First-principles data

Task: estimate the MACE-MPA-0 (machine-learned potential) result for ZrTaSiN (space group R3m, No. 160).
Answer: C$_{44}$ 63.48 GPa, VRH Poisson's ratio 0.355, longitudinal acoustic velocity (polycrystalline average) 4.551 km/s, aggregate shear-wave velocity V$_S$ 2.158 km/s and Debye temperature from elastic constants 295.3 K

Q: What does CHGNet 0.3.0 (machine-learned potential) give for wurtzite AlP (space group P6$_3$mc, No. 186)?
A: The C$_{44}$ is 8.33 GPa, the VRH Poisson's ratio is 0.450, the Vickers hardness (empirical model) is 1.286 GPa, the longitudinal acoustic velocity (polycrystalline average) is 6.376 km/s, the aggregate shear-wave velocity V$_S$ is 1.923 km/s and the Debye temperature from elastic constants is 236.9 K.
In the lab, AlP (F-43m) shows a microindentation hardness of 5.5 GPa and a Debye temperature of 687 K (300 K).

Task: estimate the PET-OMat-S (machine-learned potential) result for CSi$_2$ (space group P3m1, No. 156).
Answer: C$_{44}$ 74.21 GPa

Q: What does PET-OMat-S (machine-learned potential) give for WRu$_2$ (space group P$\bar{3}$m1, No. 164)?
A: The C$_{44}$ is 58.41 GPa, the VRH Poisson's ratio is 0.387, the longitudinal acoustic velocity (polycrystalline average) is 5.046 km/s, the aggregate shear-wave velocity V$_S$ is 2.167 km/s and the Debye temperature from elastic constants is 296.3 K.

Q: What does PET-MAD-S 1.6 (machine-learned potential) give for TaP (space group P$\bar{6}$2m, No. 189)?
A: The C$_{44}$ is 89.91 GPa, the VRH Poisson's ratio is 0.340, the longitudinal acoustic velocity (polycrystalline average) is 4.645 km/s, the aggregate shear-wave velocity V$_S$ is 2.289 km/s and the Debye temperature from elastic constants is 292.1 K.

Q: What does MACE-MPA-0 (machine-learned potential) give for In$_2$GaAlS$_6$ (space group P$\bar{6}$m2, No. 187)?
A: The C$_{44}$ is 36.53 GPa, the VRH Poisson's ratio is 0.334, the longitudinal acoustic velocity (polycrystalline average) is 5.500 km/s, the aggregate shear-wave velocity V$_S$ is 2.745 km/s and the Debye temperature from elastic constants is 331.2 K.

Q: What does MACE-MPA-0 (machine-learned potential) give for Sc$_2$In$_2$AlN$_5$ (space group R3m, No. 160)?
A: The C$_{44}$ is 98.86 GPa, the VRH Poisson's ratio is 0.254, the longitudinal acoustic velocity (polycrystalline average) is 7.455 km/s, the aggregate shear-wave velocity V$_S$ is 4.282 km/s and the Debye temperature from elastic constants is 626.9 K.

Task: estimate the PET-OMAD-S+D3(BJ) (machine-learned potential) result for α-Bi$_2$Se$_3$.
Answer: C$_{44}$ 38.30 GPa

Task: estimate the PET-MAD-S 1.6 (machine-learned potential) result for Cu$_2$ZnZrSe$_4$ (space group I$\bar{4}$2m, No. 121).
Answer: C$_{44}$ 18.07 GPa and VRH Poisson's ratio 0.407

Q: What does DFT-PBE give for simple cubic Ge?
A: The C$_{44}$ is 11.43 GPa.

Task: estimate the PET-OMat-S (machine-learned potential) result for CdMg4S5 (space group P3m1).
Answer: C$_{44}$ 18.23 GPa, VRH Poisson's ratio 0.343, longitudinal acoustic velocity (polycrystalline average) 5.532 km/s, aggregate shear-wave velocity V$_S$ 2.703 km/s and Debye temperature from elastic constants 314.7 K

Task: estimate the DFT-PBE result for CsCl-type YZn.
Answer: C$_{44}$ 41.82 GPa, VRH Poisson's ratio 0.271, longitudinal acoustic velocity (polycrystalline average) 4.292 km/s, aggregate shear-wave velocity V$_S$ 2.407 km/s and Debye temperature from elastic constants 280.2 K
When it is measured, the C44 is 47.3 GPa (single crystal, single-crystal measurement) and the Debye temperature is 307 K (from the elastic constants, on a single crystal).

Q: What does PET-OMAD-S (machine-learned potential) give for Ta$_3$MoS$_6$ (space group R3, No. 146)?
A: The C$_{44}$ is 131.1 GPa, the VRH Poisson's ratio is 0.268, the longitudinal acoustic velocity (polycrystalline average) is 5.588 km/s, the aggregate shear-wave velocity V$_S$ is 3.146 km/s and the Debye temperature from elastic constants is 405.3 K.

Task: estimate the MACE-MPA-0 (machine-learned potential) result for VCo3GeSi3 (space group R3).
Answer: C$_{44}$ 92.26 GPa

Task: estimate the PET-OMat-S (machine-learned potential) result for CuO (space group P6$_3$mc, No. 186).
Answer: C$_{44}$ 14.84 GPa, VRH Poisson's ratio 0.430, longitudinal acoustic velocity (polycrystalline average) 5.323 km/s, aggregate shear-wave velocity V$_S$ 1.862 km/s and Debye temperature from elastic constants 278.9 K
In experiments on CuO (C2/c), the Poisson's ratio is 0.31 (polycrystal, measured elastic data extrapolated to full density) and the Debye temperature is 390 K (calorimetric, low-temperature heat capacity).

Task: estimate the rigid-ion Morse (force field) result for Ba$_2$SrTi$_3$O$_9$ (space group P$\bar{3}$m1, No. 164).
Answer: C$_{44}$ 76.98 GPa, VRH Poisson's ratio 0.270, longitudinal acoustic velocity (polycrystalline average) 7.044 km/s, aggregate shear-wave velocity V$_S$ 3.956 km/s and Debye temperature from elastic constants 563.6 K

Task: estimate the MACE-MPA-0 (machine-learned potential) result for Pb$_4$AlGa$_3$Si$_4$H$_4$ (space group P3m1, No. 156) (remark: doubtful: it relaxed to a cell whose proportions differ from the given one's by over 8%).
Answer: C$_{44}$ 21.44 GPa, VRH Poisson's ratio 0.328, longitudinal acoustic velocity (polycrystalline average) 3.250 km/s, aggregate shear-wave velocity V$_S$ 1.645 km/s and Debye temperature from elastic constants 203.5 K

Task: estimate the DFT-PBE result for Ga$_4$P$_2$AsSb (space group R3m, No. 160).
Answer: C$_{44}$ 35.01 GPa, VRH Poisson's ratio 0.247, Vickers hardness (empirical model) 5.592 GPa, longitudinal acoustic velocity (polycrystalline average) 4.845 km/s, aggregate shear-wave velocity V$_S$ 2.808 km/s and Debye temperature from elastic constants 322.8 K

Q: What does SevenNet-l3i5 (machine-learned potential) give for W$_3$CrB$_8$ (space group P3m1, No. 156)?
A: The C$_{44}$ is 112.4 GPa.

Q: What does DFT-PBEsol give for wurtzite GaSb?
A: The C$_{44}$ is 23.59 GPa.

Q: What does PET-OMat-S (machine-learned potential) give for ZrSi$_5$N$_8$ (space group R$\bar{3}$m, No. 166)?
A: The C$_{44}$ is 178.8 GPa, the VRH Poisson's ratio is 0.193, the longitudinal acoustic velocity (polycrystalline average) is 10.59 km/s, the aggregate shear-wave velocity V$_S$ is 6.534 km/s and the Debye temperature from elastic constants is 1016 K.

Task: estimate the PET-OMat-S+D3(BJ) (machine-learned potential) result for InGaSSe (space group P$\bar{6}$m2, No. 187).
Answer: C$_{44}$ 8.53 GPa and VRH Poisson's ratio 0.269

Task: estimate the DFT-PBE result for InGa2PAs2 (space group P3m1).
Answer: C$_{44}$ 31.83 GPa, VRH Poisson's ratio 0.249, Vickers hardness (empirical model) 5.351 GPa, longitudinal acoustic velocity (polycrystalline average) 4.659 km/s, aggregate shear-wave velocity V$_S$ 2.693 km/s and Debye temperature from elastic constants 305.9 K

Q: What does MACE-MPA-0 (machine-learned potential) give for KLaZrO$_4$ (space group P4/nmm, No. 129)?
A: The C$_{44}$ is 35.34 GPa, the VRH Poisson's ratio is 0.296, the longitudinal acoustic velocity (polycrystalline average) is 5.496 km/s, the aggregate shear-wave velocity V$_S$ is 2.961 km/s and the Debye temperature from elastic constants is 386.2 K.

Q: What does DFT-PBEsol give for CuAl$_2$O$_4$ (space group Fd$\bar{3}$m, No. 227)?
A: The C$_{44}$ is 80.21 GPa, the maximum local spin moment is 0.620 μB, the VRH Poisson's ratio is 0.383, the longitudinal acoustic velocity (polycrystalline average) is 7.627 km/s, the aggregate shear-wave velocity V$_S$ is 3.318 km/s and the Debye temperature from elastic constants is 528.3 K.

Task: estimate the r²SCAN+rVV10 result for Pd$_3$Hg (space group Pm$\bar{3}$m, No. 221).
Answer: C$_{44}$ 60.52 GPa, VRH Poisson's ratio 0.398, longitudinal acoustic velocity (polycrystalline average) 3.998 km/s, aggregate shear-wave velocity V$_S$ 1.648 km/s and Debye temperature from elastic constants 220.3 K

Task: estimate the PET-MAD-S 1.6 (machine-learned potential) result for Pb$_5$STe$_4$ (space group I4/mmm, No. 139).
Answer: C$_{44}$ 9.74 GPa, VRH Poisson's ratio 0.282, longitudinal acoustic velocity (polycrystalline average) 2.919 km/s, aggregate shear-wave velocity V$_S$ 1.609 km/s and Debye temperature from elastic constants 165.6 K

Q: What does MACE-MPA-0 (machine-learned potential) give for AgCuSc$_2$S$_4$ (space group I$\bar{4}$, No. 82)?
A: The C$_{44}$ is 14.46 GPa, the VRH Poisson's ratio is 0.418, the longitudinal acoustic velocity (polycrystalline average) is 4.538 km/s, the aggregate shear-wave velocity V$_S$ is 1.703 km/s and the Debye temperature from elastic constants is 202.4 K.

Q: What does PET-MAD-S 1.6 (machine-learned potential) give for In$_3$Ga$_3$N$_4$As$_2$ (space group P3m1, No. 156)?
A: The C$_{44}$ is 37.84 GPa.

Q: What does PET-OMat-S (machine-learned potential) give for Y$_2$AuAgSb$_4$ (space group P$\bar{4}$m2, No. 115)?
A: The C$_{44}$ is 32.80 GPa.

Q: What does PET-OMAD-S (machine-learned potential) give for In2NAs (space group P-4m2)?
A: The C$_{44}$ is 34.85 GPa, the VRH Poisson's ratio is 0.324, the Vickers hardness (empirical model) is 4.929 GPa, the longitudinal acoustic velocity (polycrystalline average) is 4.482 km/s, the aggregate shear-wave velocity V$_S$ is 2.289 km/s and the Debye temperature from elastic constants is 275.8 K.

Task: estimate the PET-OMAD-S+D3(BJ) (machine-learned potential) result for HfZrSn$_2$S$_8$ (space group P3m1, No. 156).
Answer: C$_{44}$ 13.70 GPa and VRH Poisson's ratio 0.242